DFT results

Q: What does PBE give for SnBi (I-4m2) (+3.6% biaxial strain in the (100) plane)?
A: The lowest optical phonon at the zone centre (negative if imaginary) is 19.58 cm⁻¹.

Task: estimate the PBEsol result for IrPtSi2 (Pmn2_1, #31) (biaxial ε_∥ = -1%, (001) plane).
Answer: density of states within about 0.2 eV of the Fermi level 0.132 states/eV per atom, energy relative to the unstrained cell 3.629 meV/atom and mean in-plane stress, positive in tension -3.969 GPa

Task: estimate the PET-OMat-S (machine-learned potential) result for ordered Cd0.875Zn0.125Te (P3m1, #156) (remark: without LO-TO splitting).
Answer: top optical phonon 169 cm⁻¹

Q: What does RPBE give for NbSi5C6 (P3m1) (remark: doubtful: it includes the strain energy of another functional's geometry)?
A: The energy of formation is -0.1 eV per atom.

Q: What does r²SCAN+D4 give for Mg2SbTe2 (P6_3/mmc, #194)?
A: The volume is 28 Å³ per atom.

Q: What does PBEsol give for InYN2 (R-3m, #166)?
A: The lattice constant a is 3.407 Å, the lattice constant c is 15.96 Å, the density is 7.193 g/cm³, the mean distance to the nearest neighbour is 2.373 Å, the shortest distance from Y to its first shell of neighbours is 2.377 Å and the longest distance from Y to its first shell of neighbours is 2.377 Å.

Task: estimate the optB88-vdW result for BaAgBi (P63/mmc) (at 0.5 GPa) (remark: without LO-TO splitting).
Answer: top optical phonon 122 cm⁻¹

Q: What does rev-vdW-DF2 give for Sc2GaBN4 (Pmm2, #25)?
A: The energy of formation is -0.5 eV per atom.

Q: What does PET-OMat-S (machine-learned potential) give for Cu3CTe (Amm2, #38) (remark: doubtful; without LO-TO splitting)?
A: The top optical phonon is 580 cm⁻¹.

Q: What does PBEsol give for Fe6CoMn (R-3m, #166)?
A: The volume is 11 Å³ per atom.

Task: estimate the PET-OMAD-S (machine-learned potential) result for In6P3As2Sb (P-4m2, #115) (under uniaxial strain of -1.2% in the [110] direction).
Answer: volume 28 Å³ per atom

Task: estimate the LDA result for Cs6Se2ICl (P-6m2).
Answer: mean electron mass 0.33 electron masses

Task: estimate the PBE result for PtRb2C2 (P-3m1, #164).
Answer: calculated band gap 1.1 eV

Q: What does Stillinger-Weber (force field) give for Hg3SSeTe (P3m1, #156) (remark: without LO-TO splitting)?
A: The top optical phonon is 329 cm⁻¹.

Measurements on unstrained Li2CdSnS4 (Pmn21) find a volume of 22.48 Å³/atom (296 K, diffraction).
Q: What does PET-MAD-S 1.6 (machine-learned potential) give for Li2CdSnS4 (Pmn21) (+3.6% biaxial strain in the (001) plane)?
A: The volume is 24 Å³ per atom.

Task: estimate the PBEsol result for Cd3Hg3SeTe5 (Cm).
Answer: volume 33 Å³ per atom

Q: What does PBEsol give for Ga2AlP3 (I-4m2, #119)?
A: The shear modulus (Hill average) is 50.55 GPa, the Young's modulus (Hill average) is 126.7 GPa, the elastic constant C11 is 162.3 GPa, the elastic constant C12 is 32.23 GPa and the elastic constant C13 is 62.20 GPa.

Q: What does PBEsol give for ordered PtNiSi0.5Ge1.5 (Pm, #6)?
A: The energy of formation is -0.5 eV per atom.

Q: What does PBEsol give for TaWTiC3 (C2/m, #12)?
A: The density is 12.00 g/cm³, the mean distance to the nearest neighbour is 2.163 Å, the lattice constant a is 5.334 Å, the lattice constant b is 9.259 Å, the lattice constant c is 5.333 Å and the β of the conventional cell is 109.5 °.

Task: estimate the PBE result for Al2LaB (P6_222, #180) (under uniaxial strain of +2% in the [11-20] direction).
Answer: density of states within about 0.4 eV of the Fermi level 0.486 states/eV per atom, energy relative to the unstrained cell 2.368 meV/atom and uniaxial stress, positive in tension 2.092 GPa

Task: estimate the HSE06@PBE result for ordered MgSn0.5Si0.5N2 (C2, #5) (at a pressure of 4 GPa).
Answer: calculated band gap 3.6 eV

Task: estimate the r²SCAN+rVV10 result for ordered MoS0.5Se1.5 (Pmn2_1, #31) (biaxial ε_∥ = -0.8%, (001) plane).
Answer: calculated smallest direct gap 1.329 eV

Q: What does PBE give for MgMnOS (Cm)?
A: The largest spin moment on one atom is 4.123 μB.

Q: What does PBE0@PBE give for a free-standing 2D crystal of GaTe (in-plane strain: -1%, biaxial)?
A: The calculated band gap is 2.7 eV.

Q: What does PBEsol give for Pb2HfTiO6 (P4mm)?
A: The volume is 13 Å³ per atom.

Q: What does PBEsol give for NiPtAg2Cu4 (P4/mmm) (+2.4% biaxial strain in the (001) plane, other dimensions held)?
A: The density of states within about 0.4 eV of the Fermi level is 0.462 states/eV per atom, the energy relative to the unstrained cell is 15.41 meV/atom and the mean in-plane stress, positive in tension is 7.331 GPa.

Q: What does PBEsol give for AlInO3 (R3c, #161) (+2.25% equibiaxial strain in (0001), other strain components zero)?
A: The calculated band gap is 2.1 eV.

Q: What does PET-OMat-S (machine-learned potential) give for Zr2PbBaO6 (Amm2, #38) (biaxial ε_∥ = -1.2%, (001) plane)?
A: The volume is 15 Å³ per atom.

Q: What does PBEsol give for MgZnGe2O6 (R3) (-2.4% uniaxial strain along [11-20])?
A: The energy relative to the unstrained cell is 4.973 meV/atom and the uniaxial stress, positive in tension is -6.572 GPa.

Task: estimate the WC result for ordered Ta0.4Nb0.6N (R-3m, #166) (at a pressure of 20 GPa).
Answer: density of states within about 0.2 eV of the Fermi level 0.422 states/eV per atom

Task: estimate the PBEsol result for KEuHfWO6 (F-43m) (at 3 GPa).
Answer: volume 13 Å³ per atom

Task: estimate the PBEsol result for AlGa2N3 (Cmc2_1, #36) (-2.4% equibiaxial strain in (001), other strain components zero).
Answer: mean electron mass 0.25 electron masses